Crystal, Symmetry, Case, experiment, Method, Remark, Result
In3P2As, I-4m2, -, -, r2SCAN+D4, without LO-TO splitting, maximum zone-center phonon frequency (no LO-TO splitting) 325 cm⁻¹
MoWS₂Se₂, Pm, -1% biaxial strain in the (001) plane, "MoWS2Se2 (alloy, P63/mmc): optical gap = 1.74 eV (nanostructure, UV-Vis absorbance)", HSE06@PBE, -, calculated minimum direct energy gap 1.562 eV
SnCuO₂, P4mm, -2.4% biaxial strain in the (001) plane, -, r2SCAN+D3(BJ), -, cell volume per atom 15.5 Å³/atom
ReCo2Si7, Cmcm, -, -, DFT-PBE, -, ΔEf -0.27 eV atom⁻¹
Al₃P₂As, P3m1, -, -, DFT (r2SCAN), -, directionally averaged hole effective mass (harmonic mean) 0.335 mₑ; VRH shear modulus G 49.36 GPa; Hill Young's modulus EH 124.2 GPa; second-order elastic constant C11 160.5 GPa; second-order elastic constant C12 52.92 GPa
SrHfO3, R3m, -, "SrHfO3 (cubic perovskite, Pm-3m): band gap = 6.1 eV", hybrid DFT (HSE06), -, calculated VBM–CBM gap 5.35 eV
antifluorite PbMg₂, -, +1.5% uniaxial strain along [001], -, EAM (force field), without LO-TO splitting, maximum zone-center phonon frequency (no LO-TO splitting) 160 cm⁻¹
ordered Sc₀.₅In₀.₅N, P3̄m1, -, -, hybrid DFT (HSE06), doubtful: it includes the strain energy of another functional's geometry, relative energy E_rel (reference: P3m1 ordering) -6.450 meV per atom